the TiC/AlN/GaN structure under −2% strain with a 13-monolayer AlN barrier and In in channel plane 2 was studied in our DFT code (LDA) (remark: planes in order from the GaN), where its areal carrier density equals 18.1 10¹²/cm², its avg. barrier height equals 2.44 eV, its smallest buckling amplitude among the nitride planes equals 0.58 Å, its depth of the two-dimensional electron system (2DES) equals 3.48 Å and its sub-band splitting equals 1.05 eV.
Within PBE0, Tl2TiF6 (P-3m1) is found to have a ΔHf of -2.9 eV atom⁻¹.
PbTaF7 (No. 4) was studied in HSE, where its theoretical minimum direct energy gap equals 6.04 eV.
Within r²SCAN, K3Mg2F7 (No. 139) is found to have a calculated density of 2.99 g cm⁻³, an energy relative to competing phases of 0 meV/atom and a cohesive energy (E_coh) of 4.48 eV atom⁻¹.
MgZrTeO6 (No. 150) was studied in r²SCAN, where its net spin moment equals 0.0 μ_B/atom.
Within r²SCAN, La(OH)2Br (No. 11) is found to have an EST(h⁺) of 0.47 eV and an ε_STH − ε_VBM of 1.70 eV.
Ca2Sb2O7 (calcium pyroantimonate) (No. 74) was studied in r²SCAN, where its volume per atom equals 13 A^3/atom. As measured, Ca2Sb2O7 (Fd-3m) has a volume of 12.27 Å³/atom (diffraction).
Within r²SCAN hyperfine tensors in a cluster-correlation expansion, the negatively charged NV center in cubic SiC with Ge at the cap site and ¹³C and ²⁹Si abundances of 1.3% and 3.3% respectively is found to have a Ramsey coherence time T2* of 0.568 µs and a T2^Hahn of 1.64 ms.
Hf2ON2 (No. 45) was studied in r²SCAN, where its ΔHf equals -2.5 eV atom⁻¹.
Ac8(AsO3)7(AsO4) (No. 6) was studied in r²SCAN, where its ΔHf equals -2.7 eV atom⁻¹.
Within r²SCAN, CuI (cuprous iodide) (No. 216) is found to have a calculated density of 5.86 g cm⁻³, an energy relative to competing phases of 26 meV/atom and a cohesive energy (E_coh) of 2.76 eV atom⁻¹. As measured, CuI (marshite, F-43m) has a density of 5.62 g/cm³ (298 K).
Pt2Ga2Pb (No. 194) was studied in r²SCAN, where its energy relative to competing phases equals 44 meV/atom.
Within r²SCAN, a (201)-oriented BaNiP surface (No. 62) (no spin) is found to have a work function φ of 3.0 eV.
Within VASP (PBEsol with hybrid band edges), AlSb–AlAs alloy (7% AlAs) doped with Zn to 10^19 cm⁻³ and grown at 900 °C at anion share 0.7 is found to have a log10 of the p-type carrier density in 1/cm³ of 18.99, an acceptor transition level relative to the VBM of 0.0378 eV and a thermodynamic supersaturation of -0.483 eV.
Within a calculation of Ce³⁺'s light (PBEsol ΔSCF and a learned potential's force constants), Ca2YF7 (C2) is found to have a width of each of the two Ce³⁺ emission bands at 300 K of 440 meV.
Within GGA-PBE, CsY2Ga6 (No. 191) is found to have a ΔHf of -0.4 eV atom⁻¹.
NdLuO2Se (No. 58) was studied in HSE (remark: 4f levels left out), where its theoretical energy band gap equals 2.9 eV.
SrNbN2 (No. 166) was studied in r²SCAN, for its lowest face, where its E_surf equals 0.62 J/m2 and its WF equals 1.66 eV.
Within PET-MAD, in a cluster expansion on structures that the potential relaxed and DFT didn't, Pd6SiAs2 (No. 189) (pair: As Si) (remark: or higher) is found to have an onset temperature of the fully disordered phase (ML-potential cluster expansion) of 4000 K.
La2AlGe (No. 119) was studied in GGA-PBE, where its ΔHf equals -0.6 eV atom⁻¹.
Within HSE, LaTeI (Pmmn) is found to have a theoretical energy band gap of 2.6 eV.
CuAlO2, doped with 10^16 cm⁻³ N, grown at 800 °C with anion share 0.25 and copper share 0 was studied in our DFT code (r²SCAN), where its log10 of the p-type carrier density in 1/cm³ equals 17.34, its log10 dopant solubility [cm^-3] equals 10.36 and its thermodynamic supersaturation equals 1.20 eV.
Within r²SCAN+rVV10, CsMgPt5Bi2 (No. 38) is found to have a calculated density of 12.07 g cm⁻³, an energy relative to competing phases of 29 meV/atom, a cohesive energy (E_coh) of 4.70 eV atom⁻¹ and a density of states at the Fermi level of 0.50 per eV per atom.
RbCeO2(OH) (No. 51) was studied in r²SCAN+rVV10, where its volume per atom equals 16 A^3/atom.